compound & symmetry & system & functional & remark & result & expt. \\
\hline
nickelphosphide (Ni$_3$P) & - & uniaxial strain ε = +1.2% along [001] & PBEsol & - & average volume per atom 10.6 Å³ per atom & unstrained Ni3P (I-4): volume = 10.98 Å³/atom (diffraction) \\
IBrCl$_2$ & P-1 & - & MVS & - & hole effective mass (harmonic mean over directions) 2.200 m_e & - \\
Ga3In2SbN3As3 & P31m & - & HSE06+D3(BJ) & - & computed electronic band gap 0.00 eV & - \\
In$_2$Ga$_3$P$_4$Sb & R3m & - & WC & doubtful: it includes the strain energy of another functional's geometry & E$_{form}$ -0.21 eV/atom & - \\
Ta$_3$Hf$_2$W$_3$ & Immm & - & PET-OMat-S (machine-learned potential) & without LO-TO splitting & highest Γ-point phonon frequency 178 1/cm & - \\
C5H5NO3S & P21/c & at 2 GPa & r²SCAN+rVV10 & - & conduction-band effective mass 1.82 m_e & - \\
AuAsTe & C2/c & - & r²SCAN+SOC & doubtful: it includes the strain energy of another functional's geometry & E$_{form}$ -0.07 eV/atom & - \\
SrCu$_2$SiS$_4$ & P-42c & under 3 GPa pressure & PBEsol & doubtful & conduction-band effective mass 0.28 m_e & - \\
MgHg2Zn2Te5 & R3m & - & PBEsol & - & average volume per atom 31.7 Å³ per atom & - \\
Ni$_3$Sb$_4$ & C2/m & under 2.5 GPa pressure & PET-OMat-S (machine-learned potential) & - & average volume per atom 18.4 Å³ per atom & - \\
Ga2Al4P3As3 & Pm & - & PBEsol & - & hole effective mass (harmonic mean over directions) 0.234 m_e & - \\
Pt$_2$Ag$_3$ & I4/mmm & - & HSE06 & without LO-TO splitting & highest Γ-point phonon frequency 173 1/cm & - \\
Rb$_2$CuTlF$_6$ & Fm-3m & - & vdW-DF2 & - & density of states within about 0.2 eV of the Fermi energy 0.372 states/eV per atom; largest on-site spin moment 0.000 μB & - \\
Sc$_4$SbTe$_3$S & Cm & - & r²SCAN & - & density of states within about 0.2 eV of the Fermi energy 0.298 states/eV per atom & - \\
C9H7N3OS & P-1 & - & LC-ωPBE & - & computed minimum direct energy gap 8.925 eV & - \\
YTiAu$_6$ & Pmm2 & - & HSE06 & - & density of states within about 0.2 eV of the Fermi energy 0.355 states/eV per atom & - \\
Co$_5$SnAs$_2$ & Immm & - & HSE12s & doubtful & average volume per atom 16.8 Å³ per atom & - \\
Mg$_3$AsCl$_3$ & Pm & - & GAM & - & average volume per atom 29.9 Å³ per atom & - \\
MoGeO$_4$ & Pmmm & - & CHGNet 0.3.0 (machine-learned potential) & - & average volume per atom 11.1 Å³ per atom & - \\
CsAgCdS$_2$ & P2/c & - & HSE06 & - & average volume per atom 29.6 Å³ per atom & - \\
Mo$_2$CrRuN$_4$ & P3m1 & - & SevenNet-0 (machine-learned potential) & - & wavenumber of the lowest-lying optical phonon at the Brillouin zone centre (negative if imaginary) 52.26 1/cm & - \\
ZrS$_2$ & Fd-3m & - & MACE-MPA-0 (machine-learned potential) & - & E$_{form}$ -1.50 eV/atom & ZrS2 (trigonal, P-3m1): formation enthalpy = -569 kJ/mol \\
SnBr$_2$ & Pnma & uniaxial strain ε = -1.5% along [001] & r²SCAN+rVV10 & doubtful & hole effective mass (harmonic mean over directions) 0.799 m_e & - \\
Pt3Ni5 & P4/mmm & - & LDA & - & magnetic moment per atom 0.49 Bohr magnetons per atom & - \\